1. PtS2 in P-3m1, +2% uniaxial strain along [1-100]: GFN1-xTB (tight binding) (remark: without LO-TO splitting) highest phonon wavenumber at q = 0 (without LO–TO splitting) 451 cm⁻¹; vs experiment: PtS2 (P-3m1): highest zone-centre phonon = 343 cm⁻¹ (film, Raman)
2. Sc2Se2Te, isolated sheet, +2.4% biaxial strain in its plane: DFT-r2SCAN (remark: without LO-TO splitting) highest phonon wavenumber at q = 0 (without LO–TO splitting) 258 cm⁻¹
3. AlTlSSe in R3m, on the lattice of TlGaSSe: SevenNet-l3i5 (machine-learned potential) (remark: without LO-TO splitting) highest phonon wavenumber at q = 0 (without LO–TO splitting) 299 cm⁻¹
4. zinc-blende ZnS in F-43m: DFT-PBEsol (remark: without LO-TO splitting) highest phonon wavenumber at q = 0 (without LO–TO splitting) 280 cm⁻¹; vs experiment: highest zone-centre phonon = 276.9 cm⁻¹ (inelastic neutron scattering at room temperature)
5. Hf2Pd in I4/mmm: DFT-PBEsol (remark: without LO-TO splitting) highest phonon wavenumber at q = 0 (without LO–TO splitting) 175 cm⁻¹
6. B2 MgLa in Pm-3m: PET-OMAD-S (machine-learned potential) (remark: without LO-TO splitting) highest phonon wavenumber at q = 0 (without LO–TO splitting) 191 cm⁻¹
7. ordered Sn0.25Si0.75 in Fmm2, +2% uniaxial strain along [001]: GFN1-xTB (tight binding) (remark: without LO-TO splitting) highest phonon wavenumber at q = 0 (without LO–TO splitting) 471 cm⁻¹
8. CaCdO2 in P-4m2: PET-OMat-S (machine-learned potential) (remark: without LO-TO splitting) highest phonon wavenumber at q = 0 (without LO–TO splitting) 430 cm⁻¹
9. rock-salt titanium(IV) carbide, at 6 GPa: MEAM (force field) (remark: without LO-TO splitting) highest phonon wavenumber at q = 0 (without LO–TO splitting) 690 cm⁻¹
10. ordered GaP0.5As0.25Sb0.25 in Cm: GFN1-xTB (tight binding) (remark: without LO-TO splitting) highest phonon wavenumber at q = 0 (without LO–TO splitting) 317 cm⁻¹
11. alpha-quartz silicon(IV) oxide, +2% biaxial strain in the (0001) plane: PET-OMat-S+D3(BJ) (machine-learned potential) (remark: without LO-TO splitting) highest phonon wavenumber at q = 0 (without LO–TO splitting) 1129 cm⁻¹; vs experiment: unstrained SiO2 (P3221): highest zone-centre phonon = 1157 cm⁻¹ (1.5 K, infrared reflectivity fit)
12. TaLuCa2O6 in P4/mmm: SevenNet-0 (machine-learned potential) (remark: without LO-TO splitting) highest phonon wavenumber at q = 0 (without LO–TO splitting) 828 cm⁻¹
13. zinc-blende GaAs in F-43m, +1.5% biaxial strain in the (001) plane: Tersoff (force field) (remark: without LO-TO splitting) highest phonon wavenumber at q = 0 (without LO–TO splitting) 342 cm⁻¹; vs experiment: unstrained GaAs (F-43m): highest zone-centre phonon = 267.5 cm⁻¹ (zone-centre TO phonon)
14. Ti2CoCu in P4/mmm: EAM (force field) (remark: without LO-TO splitting) highest phonon wavenumber at q = 0 (without LO–TO splitting) 268 cm⁻¹
15. BAl3N4 in Pmm2: DFT-PBE (remark: without LO-TO splitting) highest phonon wavenumber at q = 0 (without LO–TO splitting) 881 cm⁻¹
16. InAgAsCl in P3m1, +2% biaxial strain in the (0001) plane: DFT-PBEsol (remark: without LO-TO splitting) highest phonon wavenumber at q = 0 (without LO–TO splitting) 224 cm⁻¹
17. Al2CuCo2Ir in P-4m2: MACE-MPA-0 (machine-learned potential) (remark: not the ground state; without LO-TO splitting) highest phonon wavenumber at q = 0 (without LO–TO splitting) 376 cm⁻¹
18. Ta2CAl in R-3m: PET-MAD-S 1.6 (machine-learned potential) (remark: without LO-TO splitting) highest phonon wavenumber at q = 0 (without LO–TO splitting) 640 cm⁻¹
19. ordered PbZr0.5Ti0.5O3 in P4/mmm, started as P4/mmm: MACE-MPA-0 (machine-learned potential) (remark: without LO-TO splitting) highest phonon wavenumber at q = 0 (without LO–TO splitting) 749 cm⁻¹
20. Ti2NbHfO8 in P2: MACE-MPA-0 (machine-learned potential) (remark: without LO-TO splitting) highest phonon wavenumber at q = 0 (without LO–TO splitting) 639 cm⁻¹
21. ordered HgS0.25Se0.75 in Cm: MACE-MPA-0 (machine-learned potential) (remark: without LO-TO splitting) highest phonon wavenumber at q = 0 (without LO–TO splitting) 215 cm⁻¹
22. B1 hafnium(III) nitride: PET-MAD-S 1.6 (machine-learned potential) (remark: without LO-TO splitting) highest phonon wavenumber at q = 0 (without LO–TO splitting) 493 cm⁻¹
23. Ta2HfCN2 in P3m1: PET-OMAD-S (machine-learned potential) (remark: without LO-TO splitting) highest phonon wavenumber at q = 0 (without LO–TO splitting) 664 cm⁻¹
24. ordered In0.5Al0.5P0.5Sb0.5 in Pmm2, +2% biaxial strain in the (001) plane, other dimensions held: PET-OMat-S (machine-learned potential) (remark: without LO-TO splitting) highest phonon wavenumber at q = 0 (without LO–TO splitting) 327 cm⁻¹